First-principles data

Experimentally, unstrained GaAs (F-43m) has a volume of 22.59 Å³/atom (diffraction). Within GFN1-xTB (tight binding), wurtzite GaAs (+2% equibiaxial strain in (10$\bar{1}$0)) is found to have an average volume per atom of 25 Å³ per atom.